Calculated properties

HgCr2O4 (space group I4_1/amd), (100)-plane biaxial strain: -3%, cell clamped out of plane by DFT (PBEsol) → max. atomic spin moment m_s 2.267 μ_B, elastic strain energy 25.91 meV per atom, half-trace of the in-plane stress tensor (compression negative) -12.79 GPa; vs lab value: HgCr2O4 (Fd-3m): ordered moment 1.74 μB (for Cr, assuming a single magnetic phase, at a low temperature, by neutron diffraction, on a polycrystal)
Pd6AuCu2Sn3 (space group Pmmm), (010)-plane biaxial strain: -2.25%, cell clamped out of plane by SevenNet-0 (machine-learned potential) → elastic strain energy 16.13 meV per atom, half-trace of the in-plane stress tensor (compression negative) -7.509 GPa
C6FI2N3O6 (space group C2), at 0.5 GPa by HSE06+D3 → maximum first-shell C–neighbour separation r_max 1.474 angstrom, change in cell volume -6.136 %
SrB6 (space group Pm-3m) by PET-OMat-S (machine-learned potential) → formation energy -0.44 eV/atom; vs lab value: formation enthalpy -50.4 kcal/mol (298 K)
Al4B3As7 (space group Imm2) by DFT (r2SCAN) → hole effective mass (harmonic mean over directions) 0.227 m_e, G_VRH 64.72 GPa, Young's modulus E in the Hill approximation 158.0 GPa, ν_H 0.221, empirically estimated Vickers hardness 9.772 GPa
SrBi2O4 (space group C2/m) by r2SCAN+D3(BJ) → lattice parameter along the a axis 19.25 angstrom, lattice parameter b 4.337 angstrom, unit cell dimension c 6.006 angstrom, mass density 7.561 g/cm^3, average nearest-neighbor distance ⟨d_NN⟩ 2.132 angstrom, ∠(a, c) of the conventional cell 93.55 °; vs lab value: a = 19.301, b = 4.356, c = 6.105 Å (X-ray powder diffraction, on the paper's own axes), density 7.392 g/cm³ (from XRD lattice parameters)
Na2OsCl6 (space group R-3) by r2SCAN+rVV10 → lattice parameter along the a axis 6.672 angstrom, mass density 3.533 g/cm^3, average nearest-neighbor distance ⟨d_NN⟩ 2.438 angstrom, shortest Os–neighbor distance in the first coordination shell 2.344 angstrom, maximum first-shell Os–neighbour separation r_max 2.344 angstrom
rock-salt GeSe (space group Fm-3m), at 2 GPa by r2SCAN+rVV10 → G_VRH 54.31 GPa, Young's modulus E in the Hill approximation 130.7 GPa, C11 206.4 GPa, C12 7.02 GPa, C44 35.28 GPa, ν_H 0.203
C6H10O6 (space group C2), at 6 GPa by HSE06+D3 → cell volume per atom 7.2 Å3/atom; vs lab value: C6H10O6 (C2) at ambient pressure: volume 9.23 Å³/atom (296 K, diffraction)
Ru4AgPt3Al8 (space group I4/mmm) by DFT (r2SCAN) → cell volume per atom 13.8 Å3/atom
MnFe3B4 (space group C2/m) by HISS → calculated E_g 0.00 eV
InGaZnO4 (space group R3m), -3% biaxial strain in the (11-20) plane by DFT (r2SCAN) → electron effective mass 0.23 m_e; vs lab value: unstrained InGaZnO4 (amorphous): electron mass 0.34 m_e